First-principles data

Task: estimate the HSE06 result for CsScMnI6 (P312) (+3% biaxial strain in the (0001) plane).
Answer: net magnetic moment μ 0.56 μB/atom

Task: estimate the r²SCAN result for rhombohedral NbCo intermetallic (#166).
Answer: net magnetic moment μ 0.75 μB/atom

Q: What does OFR2 give for CoCu5 (C2/m) (on the lattice of CoNi5)?
A: The net magnetic moment μ is 0.24 μB/atom.

Q: What does r²SCAN give for Co3Ni3Cu2 (Pmn21) (+2.25% shear strain between [010] and [100])?
A: The net magnetic moment μ is 0.91 μB/atom.

Q: What does HISS give for Ag2NiPbO4 (P2/m) (remark: not the ground state)?
A: The net magnetic moment μ is 0.25 μB/atom.

Experimentally, unstrained VPt3 (Pm-3m) has a saturation moment per atom of 0.025 μB (4.2 K, high-field magnetization to 150 kOe).
Task: estimate the WC result for Cu3Au-type VPt3 (+3% biaxial strain in the (001) plane).
Answer: net magnetic moment μ 0.32 μB/atom

Q: What does r²SCAN give for tetragonal nickel gold silicide (Ni9AuSi2) (#123)?
A: The net magnetic moment μ is 0.20 μB/atom.

Task: estimate the r²SCAN result for Sr8Ir4CoPd3 (R3m).
Answer: net magnetic moment μ 0.14 μB/atom

Task: estimate the r²SCAN result for rhombohedral scandium bismuth iron oxide (ScBiFe2O6) (#146) (spins alternating (0001) planes).
Answer: net magnetic moment μ 0.00 μB/atom

Task: estimate the optB88-vdW result for tetragonal potassium oxopentachloromolybdate(V) (K2MoOCl5) (#107).
Answer: net magnetic moment μ 0.11 μB/atom

Task: estimate the rev-vdW-DF2 result for trigonal Ta3Mn8Zn intermetallic (#156).
Answer: net magnetic moment μ 0.04 μB/atom

Q: What does HSE06 give for tetragonal Ti2Ag3 intermetallic (#139)?
A: The net magnetic moment μ is 0.47 μB/atom.

Task: estimate the PBEsol+U result for tetragonal Gd2AgZn intermetallic (#123) (-1% biaxial strain in the (001) plane).
Answer: net magnetic moment μ 3.73 μB/atom

Q: What does r²SCAN give for Zn2CrO4 (C2/c)?
A: The net magnetic moment μ is 0.29 μB/atom.

Task: estimate the r2SCAN+D3(BJ) result for trigonal Ti2VSSe5 (#156) (+4.5% shear strain between [11-20] and [1-100]).
Answer: net magnetic moment μ 0.12 μB/atom

Q: What does HSE06 give for rhombohedral bismuth vanadium chloride (BiVCl6) (#148)?
A: The net magnetic moment μ is 0.25 μB/atom.

Q: What does optB86b-vdW give for hexagonal RhCo6Pt intermetallic (#187)?
A: The net magnetic moment μ is 1.41 μB/atom.

Task: estimate the SOGGA11 result for tetragonal VCr2CoRh4 intermetallic (#139).
Answer: net magnetic moment μ 0.15 μB/atom

Experimentally, Cu2MnSnS4 (I-42m) has a saturation moment per atom of 0.5875 μB (in a saturating field, 1.4 K, vibrating-sample magnetometry).
Task: estimate the AM05 result for orthorhombic copper manganese tin sulfide (Cu2MnSnS4) (#42).
Answer: net magnetic moment μ 0.00 μB/atom

Task: estimate the PBEsol result for tetragonal scandium rhodium cobalt boride (ScRh2CoB) (#123).
Answer: net magnetic moment μ 0.19 μB/atom

Task: estimate the HSE06 result for rhombohedral holmium cesium selenide (HoCsSe2) (#166).
Answer: net magnetic moment μ 1.00 μB/atom

Task: estimate the LDA result for Co4Pt5Cu (P4/mmm) (+1% biaxial strain in the (001) plane).
Answer: net magnetic moment μ 0.90 μB/atom

Q: What does PBEsol give for tetragonal barium lanthanum iron oxide (BaLaFeO4) (#107)?
A: The net magnetic moment μ is 0.49 μB/atom.

Q: What does PBEsol+SOC give for PuAu5 (P6/mmm)?
A: The net magnetic moment μ is 0.88 μB/atom.